r2SCAN meta-GGA run on Y₃Sc₂Al₃O₁₂ garnet finished: cell length a = 12.333 Å [observed: a = 12.324 Å]
AM05 run on α-Li2IrO3 (C2/m) finished: elastic tensor component C33 = 183 GPa, elastic tensor component C44 = 52.2 GPa, elastic tensor component C66 = 65.9 GPa
PBE+D3 run on rutile-type MgH₂ finished: enthalpy of formation = -0.22 eV atom⁻¹ [observed: formation enthalpy -74.43 kJ/mol (298 K, extrapolated from high temperature, decomposition pressure)]
HSEsol run on LiNb₃O₈ (P2₁/c) finished: optical dielectric constant = 4.83
BLYP run on perovskite KNiF3 (Pm-3m) finished: atomic volume = 13.8 Å^3/atom
vdW-DF3-opt2 run on AgBiP₂Se₆ (R3̄) finished: enthalpy of formation = -0.15 eV atom⁻¹
optB86b-vdW run on EuCdGeSe₄ (Ama2) finished: atomic volume = 26.7 Å^3/atom
BLYP run on Ta₄AlC₃ (P6₃/mmc) finished: atomic volume = 13.3 Å^3/atom [observed: volume 12.64 Å³/atom (293 K, diffraction)]
G0W0 from r2SCAN run on NaSc(SeO₃)₂ (Pnma), r2SCAN-optimized structure finished: theoretical E_gap = 6.62 eV [observed: optical gap 5.5 eV (298 K, UV-vis diffuse reflectance)]
GGA-PBEsol run on CsInCl3 (I4/m) finished: enthalpy of formation = -1.51 eV atom⁻¹
vdW-DF2 run on α-InCl (P2₁3) finished: atomic volume = 34.8 Å^3/atom [observed: volume 29.56 Å³/atom (diffraction)]
HSE06 hybrid DFT run on BiCu3O2(SeO3)2Cl (Pmmn), on the r2SCAN+D4 structure (remark: on the structure from r²SCAN+D4, of the electrons alone, at long wavelengths) finished: optical refractive index = 1.99, Δn = 0.0918